| Crystal | Space group | System | Theory | Remark | net spin moment [μ_B/atom] | expt. |
|---|---|---|---|---|---|---|
| HfCrSi2C4 | P3m1, No. 156 | lattice parameters set to HfMoSi2C4 values | PBEsol | - | 0.2 | - |
| LiRhF6 | R-3, No. 148 | - | r²SCAN+D3(BJ)-ATM | - | 0.2 | - |
| CuNiGe3O8 | Cm, No. 8 | - | r²SCAN | - | 0.2 | - |
| VSe2 | P63/mmc, No. 194 | lattice parameters set to VS2 values | r²SCAN+D3(BJ) | - | 0.3 | - |
| Co3Cu2Ge | Cmmm, No. 65 | - | LDA | - | 0.4 | - |
| SrMn2Cl6 | P-31m, No. 162 | - | PBEsol | - | 1.1 | - |
| TiRhNi2 | I4/mmm, No. 139 | external pressure of 4.5 GPa | PBEsol | - | 0.2 | - |
| MgMnP | P4/nmm, No. 129 | - | SOGGA | - | 0.5 | - |
| Mg2VO3 | C2/m, No. 12 | - | r²SCAN | - | 0.0 | - |
| WVS3Se | P3m1, No. 156 | under biaxial strain of +1.5% in the (0001) plane | r²SCAN+D3(BJ) | - | 0.2 | - |
| SrCu3O4 | P4/mmm, No. 123 | - | PBEsol | - | 0.1 | - |
| NaTbO2 | I41/amd, No. 141 | under biaxial strain of +1% in the (001) plane | PBEsol+U | - | 1.5 | - |
| NiC2N2S2 | P-1 | - | rVV10 | - | 0.0 | - |
| TiNbCoSi2 | I-4m2, No. 119 | external pressure of 5 GPa | PBEsol | - | 0.3 | - |
| Nd3SrN | Pm-3m, No. 221 | - | HISS | doubtful: the cells may be in different spin or electronic states, so their differences needn't come from the stated change | 2.3 | - |
| Nb4Co5Ir3 | P2/m, No. 10 | - | PBEsol | doubtful | 0.1 | - |
| Hf2TiMnAl3 | P6mm, No. 183 | - | WC | - | 0.2 | - |
| cubic perovskite SrFeO3 | Pm-3m, No. 221 | under biaxial strain of -3% in the (110) plane | r²SCAN+rVV10 | - | 0.7 | unstrained SrFeO3 (Pm-3m): saturation moment per atom 0.7 μB (in a saturating field, 4 K, pulsed-field magnetization along [111]) |
| Co2PtNi | I4/mmm, No. 139 | - | AM05 | - | 1.2 | - |
| CrIr3 | Pm-3m, No. 221 | under biaxial strain of +1.5% in the (110) plane | PBEsol | - | 0.3 | - |
| RhCu2 | P-62m | - | PBEsol | - | 0.0 | - |
| Ni5Sn | Cmmm, No. 65 | - | r²SCAN+SOC | - | 0.3 | - |
| rock-salt CrC | - | under biaxial strain of +1.6% in the (110) plane | r²SCAN+SOC | - | 0.9 | - |
| Ge2RuNbO6 | R3, No. 146 | - | vdW-DF-C09 | - | 0.0 | - |